Compound	Symmetry	Functional	Volume [Å³ per atom]	observed
AsMo<sub>2</sub>P<sub>3</sub>	#8	DFT (r2SCAN)	15	-
AgRbSe<sub>3</sub>U	#63	r²SCAN+rVV10	28	volume = 28.27 Å³/atom (153 K, diffraction)
AlLa<sub>2</sub>MgN	#123	DFT (r2SCAN)	23	-
Hf<sub>4</sub>Mg<sub>2</sub>Zr	#65	DFT (r2SCAN)	23	-
Ag<sub>2</sub>LiPuSb<sub>2</sub>	#164	DFT (r2SCAN)	23	-
Ca2RhIr3Si4	P-4m2	DFT (r2SCAN)	17	-
Ca<sub>3</sub>MnP<sub>3</sub>	#44	DFT (r2SCAN)	23	-
BaPb3-type Al<sub>3</sub>Y	-	DFT (r2SCAN)	19	-
CuGe<sub>4</sub>La<sub>2</sub>Pd<sub>3</sub>	#115	DFT (r2SCAN)	19	-
Ca<sub>3</sub>Ga<sub>4</sub>In<sub>2</sub>	#12	DFT (r2SCAN)	24	-
La3BiAsO	P21/m	r²SCAN+rVV10	30	-
K<sub>2</sub>PuSe<sub>4</sub>Y	#10	r²SCAN+rVV10	29	-